Task: estimate the PBE result for Pb$_{2}$SnSSe$_{2}$ (P3m1).
Answer: mean atomic volume 28.3 Å³/atom

Q: What does rVV10 give for orthorhombic BaCl2 (Pnma) (remark: doubtful: it includes the strain energy of another functional's geometry)?
A: The formation energy from the elements is -2.85 eV/atom.
Experimentally, BaCl2 (Pnma) has a formation enthalpy of -860.1 kJ/mol (298.15 K).

Task: estimate the PBEsol result for ordered ZnSe$_{0.75}$S$_{0.25}$ (P-43m).
Answer: static dielectric constant κ 10.1

Q: What does PBEsol give for a (110)-oriented surface of B2 CsCl (slab thickness = 8.6 Å)?
A: The average nearest-neighbor distance is 3.483 Å, the slab thickness between the outermost nuclei is 5.659 Å and the shortest interatomic distance is 3.482 Å.

Q: What does PBE give for the (010) surface of CoNi2Al3 (Cmmm) (6.1 Å film)?
A: The density of electronic states g(E) within roughly 0.2 eV on either side of the Fermi level is 0.498 states/eV per atom and the largest atomic spin magnetic moment is 0.000 μ_B.

Task: estimate the PBE+D4 result for InSbSe$_{3}$ (R3m).
Answer: mean atomic volume 25.9 Å³/atom

Q: What does PBEsol+D3(BJ) give for SnPbSi$_{4}$C$_{3}$Ge$_{3}$ (Cm) (remark: doubtful: it includes the strain energy of another functional's geometry)?
A: The ΔE$_{mix}$ vs. Cm Sn$_{2}$Si$_{4}$C$_{3}$Ge$_{3}$ and Cm Pb$_{2}$Si$_{4}$C$_{3}$Ge$_{3}$ is 33.64 meV per atom.

Q: What does PBEsol give for TiSiO$_{4}$ (C2)?
A: The lattice parameter along the a axis is 5.593 Å, the unit-cell edge length b is 9.686 Å and the unit-cell parameter c is 9.082 Å.

Task: estimate the PBE result for a neutral Hf vacancy (VHf) in Hf$_{2}$Ge (I4/mcm) (24-atom supercell, Ge-rich conditions).
Answer: defect formation energy 2.95 eV

Q: What does r²SCAN+D3(BJ) give for a sheet of SnGeBi4Te8 (Cm) (1 layer)?
A: The average nearest-neighbor distance is 3.016 Å, the distance between the outermost atomic planes is 11.45 Å, the lattice parameter along the a axis is 4.333 Å and the unit-cell edge length b is 7.512 Å.

Task: estimate the HSE06 result for a neutral Te vacancy (VTe) (next to 1 Bi and 2 Sc) in a sheet of BiScSeTe$_{2}$ (20-atom supercell) (remark: doubtful).
Answer: ionisation energy 5.09 eV

Task: estimate the MACE-MPA-0 (machine-learned potential) result for RbAuO (I4/mmm).
Answer: mean atomic volume 25.3 Å³/atom

Task: estimate the PBE result for an isolated sheet of CdGeCl$_{6}$ (remark: doubtful).
Answer: directional harmonic mean hole mass ⟨1/m$_{h}$*⟩⁻¹ 2.447 m₀

Task: estimate the PBE result for ordered Sn$_{0.25}$Ge$_{0.75}$Sb (P-3m1).
Answer: mean atomic volume 26.2 Å³/atom

Q: What does LDA give for a (11-20)-oriented surface of CdSnTe$_{3}$ (R3m) (slab thickness = 6.5 Å) (remark: doubtful: it includes the strain energy of another functional's geometry)?
A: The surface energy is 0.44 J/m2.

Task: estimate the PET-OMAD-S (machine-learned potential) result for LiNbO3-type LiTaO$_{3}$.
Answer: mean atomic volume 10.5 Å³/atom
Measurements on it find a volume of 10.56 Å³/atom (diffraction).

Task: estimate the HSE06 result for WMoS2Se2 (P3m1).
Answer: theoretical largest energy gap near the Fermi level 1.172 eV and theoretical E$_{gap}$ (HOMO-LUMO) 1.172 eV
Experimentally, WMoS2Se2 (alloy, P63/mmc) has an optical gap of 1.74 eV (nanostructure, UV-Vis absorbance).

Task: estimate the LDA result for an isolated sheet of rhombohedral MoS$_{2}$ (1L).
Answer: m$_{e}$* 0.46 m₀

Task: estimate the LAK result for a neutral Cl vacancy (VCl) in rock-salt AgCl (32-atom supercell, Ag-rich conditions) (remark: doubtful: it includes the strain energy of another functional's geometry).
Answer: defect formation energy 0.88 eV

Q: What does PBEsol give for a (110)-oriented surface of B2 W$_{0.5}$Mo$_{0.5}$ (slab thickness = 17.8 Å)?
A: The surface energy is 3.35 J/m2.

Task: estimate the PBEsol result for a S atom occupying a N lattice site (SN) (next to 2 Al and 4 Ga) in Al$_{2}$GaN$_{3}$ (I4/mmm) (substituted fraction x = 1/15).
Answer: energy of substitution 3.74 eV

Task: estimate the r²SCAN result for a (010)-oriented surface of monoclinic KO$_{3}$Cl (slab thickness = 11.2 Å).
Answer: surface energy 0.24 J/m2

Task: estimate the LDA result for a (110)-oriented surface of alpha-MoSi$_{2}$ (slab thickness = 11.3 Å).
Answer: E$_{vac}$ − E$_{F}$ 4.44 eV
When MoSi2 (I4/mmm) is measured, the work function is 4.5 eV (approximate mid-value of reported values).

Q: What does LDA give for ordered Hf$_{0.5}$Zr$_{0.5}$Se$_{2}$ (C2/m) (remark: doubtful: the gap is so narrow that the bands may be crossed or inverted)?
A: The theoretical minimum direct band gap is 0.058 eV.